Calculated properties

| Formula | Space group | Case | Method | Remark | Result | experiment |
|---|---|---|---|---|---|---|
| GaInPSb | Pmm2 | - | DFT (PBEsol) | - | frequency of the lowest Γ-point optical mode (negative values denote imaginary frequencies) 50.31 cm^-1 | - |
| CdCuO2 | P4/mmm | - | MACE-MPA-0 (machine-learned potential) | - | Hill shear modulus 39.21 GPa; E_Hill 107.8 GPa; elastic stiffness c11 260.9 GPa; elastic stiffness c12 169.8 GPa; elastic stiffness c13 72.12 GPa; elastic stiffness c33 193.6 GPa | - |
| CoCuAl2 intermetallic | Cmme | (001) plane strained biaxially by +3%, remaining dimensions unchanged | LDA (VWN) | - | mean density of states in a window of roughly ±0.2 eV centred on EF 0.138 states/eV per atom | - |
| titanium vanadium tungsten silicide (Ti2VWSi8) | C222 | - | DFT (r2SCAN) | - | calculated E_gap 0.0 eV | - |
| PbBiFeTiO6 | Imm2 | +3% isotropic strain within the (001) plane | DFT (PBEsol) | - | largest atomic spin magnetic moment 3.880 Bohr magnetons; ΔE vs. the undeformed cell 10.68 meV atom⁻¹; mean biaxial stress (tension positive) 4.325 GPa | - |
| SrMnOTe | Cmcm | - | CHGNet 0.3.0 (machine-learned potential) | doubtful: it relaxed to a cell whose proportions differ from the given one's by over 8%; without LO-TO splitting | highest phonon wavenumber at q = 0 (without LO–TO splitting) 423 cm^-1 | - |
| GaBP2 | P3m1 | +2% isotropic strain within the (0001) plane | WC | - | calculated E_gap 0.4 eV | - |
| Li5SbO5 | C2/m | -1.5% uniaxial strain along [001] | HSE06@PBE | - | calculated E_gap 4.8 eV | - |
| Cd3HgS3Se | P3m1 | - | Stillinger-Weber (force field) | - | frequency of the lowest Γ-point optical mode (negative values denote imaginary frequencies) 46.90 cm^-1 | - |
| Mg2ScNbO6 | P4/mmm | - | MACE-MPA-0 (machine-learned potential) | without LO-TO splitting | highest phonon wavenumber at q = 0 (without LO–TO splitting) 796 cm^-1 | - |
| zirconium tungsten aluminum carbide (ZrWAlC) | P-6m2 | - | DFT (r2SCAN) | - | V/N 15 Å³/atom | - |
| strontium titanium tin oxide (SrTi2SnO6) | P4/mmm | - | MACE-MPA-0+D3(BJ) (machine-learned potential) | - | V/N 12 Å³/atom | - |
| In2Ga3AlAs6 | P3m1 | -0.5% biaxial strain in the (0001) plane | DFT (PBEsol) | - | ε⊥ (normal to the (0001) plane) 0.248 % | - |
| ZrNb3 intermetallic | Cmmm | -2.4% isotropic strain within the (001) plane | DFT (PBEsol) | - | V/N 18 Å³/atom | - |
| HfTiSe4 | - | sheet, +2% uniaxial strain along a shortest lattice vector | DFT (r2SCAN) | - | electron affinity χ 5.4 eV | - |
| titanium(IV) sulfide | P4_2/nmc | P = 8 GPa | DFT (PBEsol) | - | V/N 16 Å³/atom | TiS2 (C2/m) at ambient pressure: volume = 39.12 Å³/atom (diffraction) |